Computed values

Ca3Sc4O8 (space group Cmcm) by r2SCAN → theoretical density 3.90 g cm⁻³, ΔE vs. competing phases 76 meV atom⁻¹, E_coh 6.38 eV/atom, density of states at the Fermi level 0.20 per eV per atom
GaAl3N4 (space group Pmn21, no. 31) by HSE06 → calculated bandgap energy 4.97 eV; vs measured: Al0.75Ga0.25N (alloy, wurtzite, P63mc): band gap 5.25 eV (film, 300 K, deep-UV photoluminescence)
BePo (space group P63mc), temperature: 900, bands: hse06, carriers: electrons, doping: 19 by AMSET without the carriers' screening of phonons (r²SCAN's bands fitted to HSE06's, with spin-orbit coupling) → n-type Seebeck coefficient S (10¹⁹ cm⁻³, 900 K, AMSET) -517 μV/K, AMSET power factor at 900 K and optimal electron doping 106.1 μW/(cm K²), AMSET power factor at 900 K and optimal electron doping along the most favourable axis 129.1 μW/(cm K²), thermoelectric power factor (PF) anisotropy ratio, best/worst axis, with electron doping optimised for the best axis (AMSET, T = 900 K) 2.1, maximum figure of merit zT under electron doping at 900 K using an assumed lattice thermal conductivity 3.12
LiScP2S6 (space group P-31c, no. 163) by HSE06+D3 → calculated bandgap energy 2.93 eV
Bi2Ge3Te6 (space group R-3m, no. 166) by r²SCAN+rVV10 → bulk modulus K 37 GPa
NaC6 (space group P6/mmm) by r2SCAN → bulk modulus K 128 GPa
CdAl4P4S (space group I-4, no. 82) by r2SCAN → calculated bandgap energy 2.22 eV
rock-salt YN (space group Fm-3m), carriers: holes, per-atom: 0.1 by r2SCAN → r2SCAN superconducting transition temperature at a doping of 0.1 holes per atom 0.0 K, r2SCAN superconducting transition temperature from anisotropic theory with 0.1 holes per atom 0.0 K, EPC constant λ at a p-type doping level of 0.1 holes/atom (r2SCAN) 0.25, logarithmic average phonon frequency ω_log at 0.1 holes per atom in r2SCAN 34.4 meV